formula  space group  case  functional  remark  result  observed
Pb2Pd  I4/mcm  -  DFT (PBE)  -  density of states N(E) averaged over approximately EF ± 0.2 eV 0.490 states/eV per atom  -
YCl  R-3m  -  PBE+D3(BJ)  -  cell volume per atom 27.4 A^3/atom  -
Ni2Pt3Fe5  P4/mmm  P = 5 GPa  TPSS  -  calculated band gap 0.00 eV  -
ZnMg2O3  P-3m1  (0001)-plane biaxial strain: -2.4%, cell clamped out of plane  DFT (PBEsol)  -  mean nearest-neighbour distance 2.071 angstrom; shortest bond length from Zn to its first coordination sphere 2.109 angstrom; distance from zinc to the furthest atom in its first coordination sphere 2.109 angstrom  -
CuCo2Fe  P4/mmm  -  EAM (force field)  -  Hill-averaged shear modulus GH 52.08 GPa; isotropic Young's modulus in the Voigt–Reuss–Hill (VRH) scheme 139.4 GPa; elastic modulus C11 171.4 GPa; elastic modulus C12 131.7 GPa; elastic modulus C13 128.7 GPa; elastic modulus C33 171.1 GPa  -
CrB-type SrSi  Cmcm  -  DFT (PBE)  without LO-TO splitting  highest Γ-point phonon frequency 335 1/cm  -
ZrHfS4  P2/m  +1% equibiaxial strain in (100)  PBE0@PBE  -  calculated minimum direct band gap 2.539 eV  -
B1 LaTe  -  -  DFT-LDA  -  density of states N(E) averaged over approximately EF ± 0.2 eV 0.564 states/eV per atom; average vF 8.340 10⁵ m/s; Hill-averaged shear modulus GH 23.86 GPa; isotropic Young's modulus in the Voigt–Reuss–Hill (VRH) scheme 64.01 GPa; elastic modulus C11 174.5 GPa; elastic modulus C12 13.73 GPa  -
In5YN6  P-3m1  -  DFT (PBEsol)  doubtful  direction-averaged hole mass mh (harmonic mean) 0.432 mₑ  -
rock-salt CdS  Fm-3m  -  r²SCAN+rVV10  -  K0 86 GPa  CdS (P63mc): bulk modulus = 62 GPa
inverse spinel Fe3O4  -  -  DFT (PBE)  -  cell volume per atom 10.6 A^3/atom  volume = 10.58 Å³/atom (293 K, diffraction)
MoMnPAs  P3m1  -  MACE-MPA-0 (machine-learned potential)  not the ground state; without LO-TO splitting  highest Γ-point phonon frequency 350 1/cm  -
PdIr3Ge4  Pm  -  PET-OMat-S (machine-learned potential)  -  formation energy from the elements -0.37 eV atom⁻¹  -
AlIn2Sc2N5  Imm2  applied [100]–[010] shear of +4.5%  DFT (PBE)  -  electron effective mass 0.18 mₑ  -
Cd2SeS  P-4m2  uniaxially strained by +2% along [100], zero transverse strain  DFT (PBEsol)  -  electron effective mass 0.07 mₑ  -
PtNiSi3  P3m1  -  PET-OMat-S (machine-learned potential)  -  formation energy from the elements -0.27 eV atom⁻¹  -